Calculated properties

Formula  Space group  System  measured  Theory  Remark  Result
Ti2Au2AlGa  P-4m2  -  -  r2SCAN+rVV10  -  V/N 18.4 Å³ per atom
Pd6AuAg  P4/mmm  -  -  PBEsol  -  modulus of rigidity (Hill average) 58.67 GPa; isotropic Young's modulus in the Voigt–Reuss–Hill (VRH) scheme 159.5 GPa; c11 234.9 GPa; c12 165.2 GPa; c13 166.4 GPa; c33 234.4 GPa
alpha-NaSbS2  -  initially P-1  -  r2SCAN  -  minimum Na–neighbor distance d_min 2.916 Å
intermetallic Fe2MnNi  Fm-3m, No. 225  at the lattice parameters of Fe2MnPt  -  HSE06  -  electronic density of states near the Fermi level (within about 0.2 eV) 0.412 states/eV per atom; spin polarization near E_F -41.48 %; maximum atom-resolved spin moment 4.168 μB
Cd2SSe  -  two-dimensional structure  -  LDA  -  ΔE_f -0.34 eV atom⁻¹
Hf4TeSe3  Cc  Cc order with 50% unlike pairs  -  r2SCAN  -  ΔE relative to the C2 configuration -3.520 meV/atom
C22H12S2  P2_1, No. 4  -  -  HSE06+D3(BJ)  -  electron band mass 1.79 mₑ
Y5ScAl2O2  Amm2  -  -  HSE06  -  computed bandgap 0.00 eV
CdSn3S3Te  R3m, No. 160  -  -  HSE06  -  computed minimum direct band gap 1.945 eV
W  I4/mmm  -  W (Im-3m): band gap = 0 eV (a metal, no gap)  r2SCAN  -  computed bandgap 0.00 eV
CsIH6  R-3m, No. 166  -  -  PBEsol  -  ΔE_f 0.59 eV atom⁻¹
SnSeTe  P1  -  -  PET-OMat-S (machine-learned potential)  doubtful: it includes the strain energy of another functional's geometry  ΔE_f -0.20 eV atom⁻¹
intermetallic CrAl5  P-62m, No. 189  -  -  r2SCAN  -  electronic density of states near the Fermi level (within about 0.2 eV) 0.641 states/eV per atom; spin polarization near E_F -69.81 %; maximum atom-resolved spin moment 1.987 μB
beta-BiI  C2/m  -  band gap = 0.12 eV (at 316 K, by angle-resolved photoemission, on a single crystal)  r2SCAN+D3(BJ)  -  computed minimum direct band gap 0.975 eV
yttrium molybdenum oxide (Y6MoO12)  R-3, No. 148  -  -  HSE06  -  computed bandgap 3.84 eV
cobalt platinum nickel silicide (CoPtNiSi3)  Pmm2, No. 25  +1% isotropic strain within the (100) plane  -  r2SCAN  -  computed bandgap 0.00 eV
Pb4SnS2Se3  R-3m  +2% biaxial strain in the (0001) plane  -  r2SCAN  -  V/N 28.4 Å³ per atom
Ga2AlBN4  P-6m2, No. 187  -  -  HSE06  -  computed bandgap 2.31 eV
intermetallic RhGa2  P4/mmm, No. 123  -  -  vdW-DF3-opt2  -  V/N 17.1 Å³ per atom
intermetallic Ca4Ni4Pb  C2/m, No. 12  -  -  MACE-MPA-0 (machine-learned potential)  -  B_0 45 GPa
B4NP2Sb  Pm, No. 6  -  -  PBEsol  -  ΔE_f 0.12 eV atom⁻¹
scandium hafnium nitride (ScHf2N3)  P-3m1, No. 164  -  -  PBEsol  -  electronic density of states near the Fermi level (within about 0.2 eV) 0.249 states/eV per atom; modulus of rigidity (Hill average) 178.9 GPa; isotropic Young's modulus in the Voigt–Reuss–Hill (VRH) scheme 435.6 GPa; c11 489.6 GPa; c12 133.8 GPa; c13 150.9 GPa
silver cobalt manganese selenide (AgCo4MnSe8)  F-43m, No. 216  -  -  SCAN+rVV10  doubtful: it includes the strain energy of another functional's geometry  ΔE_f -0.42 eV atom⁻¹
CS2  Cmce  at 2 GPa  -  LDA  -  electron band mass 0.46 mₑ